Simulation summary

rhombohedral Ca₂AuO₂Br (R-3m) by SevenNet-0 (machine-learned potential) => atomic volume 21 Å^3/atom
rhombohedral CdTiBr₆ (R-3) by HSE06 => atomic volume 29 Å^3/atom
trigonal Sr₃Mg₂Cu₂As₄ (P-3m1) by HISS => atomic volume 23 Å^3/atom
tetragonal Rb₂CaCl₂I₂ (I4/mmm), biaxially strained by +2% in the (001) plane by r2SCAN => atomic volume 40 Å^3/atom
cubic MgSc₂In (Fm-3m) by r2SCAN => atomic volume 22 Å^3/atom
AlB2-type CrB₂ by HSE06 => atomic volume 8 Å^3/atom; vs experimental value: volume = 7.82 Å³/atom (diffraction)
tetragonal NbVW (I4mm) by optB86b-vdW => atomic volume 16 Å^3/atom
rhombohedral Ti₂PtAl₃ (R-3m) by TM => atomic volume 15 Å^3/atom
tetragonal Nb₃Mo₂Co (P4/mmm) by r2SCAN => atomic volume 16 Å^3/atom
Sc2C (R-3m) by r2SCAN => atomic volume 18 Å^3/atom
CsKCd2Cl4Br2 (I4/mmm) by rev-vdW-DF2 => atomic volume 31 Å^3/atom
La2MgZnN (P4/mmm), at 3 GPa by rMS-RPBEl => atomic volume 22 Å^3/atom
orthorhombic In₄GaPAs₄ (Imm2) by LDA => atomic volume 26 Å^3/atom
paramelaconite (Cu₄O₃) by r2SCAN+D3(BJ)-ATM => atomic volume 12 Å^3/atom; vs experimental value: volume = 12.09 Å³/atom (diffraction)
SiGe (P21), -1% uniaxial strain along [100] by Tersoff (force field) => atomic volume 20 Å^3/atom
tetragonal Au₂Ca₂BiSb (P-4m2) by r2SCAN => atomic volume 27 Å^3/atom
rhombohedral Ir₄NiSi₂ (R-3m), biaxially strained by +4.5% in the (0001) plane by PET-OMAD-S (machine-learned potential) => atomic volume 14 Å^3/atom
tetragonal Cu₂SnGeP₄ (I-4) by r2SCAN => atomic volume 20 Å^3/atom
La2TeH4 (R-3m) by MACE-MPA-0 (machine-learned potential) => atomic volume 17 Å^3/atom
Cs5H4F (C2/m) by HISS => atomic volume 31 Å^3/atom
Fr2WOCl5 (I4mm), +3% biaxial strain in the (001) plane by PET-MAD-S 1.6 (machine-learned potential) => atomic volume 31 Å^3/atom
B2 CoAl (Pm-3m) by TM => atomic volume 11 Å^3/atom
orthorhombic TiPSe (Immm) by MS0 => atomic volume 17 Å^3/atom
tetragonal ordered Mg₀.₄Zn₀.₆O (I-4m2), at 1.5 GPa by PBEsol => atomic volume 12 Å^3/atom
monoclinic PdTaNbS₄Se₂ (Cm) by rVV10 => atomic volume 21 Å^3/atom
monoclinic PS (C2/c), at 4 GPa by vdW-DF-C09 => atomic volume 18 Å^3/atom; vs experimental value: PS (C2/c) at ambient pressure: volume = 23.57 Å³/atom (diffraction)
monoclinic CdZn₂HgSeTe₃ (Cm), biaxially strained by +1% in the (001) plane by r2SCAN+D3(BJ) => atomic volume 30 Å^3/atom
tetragonal RbAgMg₂Sb₂ (P4mm) by PBEsol => atomic volume 31 Å^3/atom
SrPdMnSiGe (C2) by r2SCAN => atomic volume 19 Å^3/atom
rhombohedral MgCd₂Zn₄O₇ (R3m) by PBEsol => atomic volume 13 Å^3/atom
Cs2NaLiTeSe (I212121) by r2SCAN => atomic volume 35 Å^3/atom
tetragonal MgTaRh₂ (I4/mmm) by rev-vdW-DF2 => atomic volume 15 Å^3/atom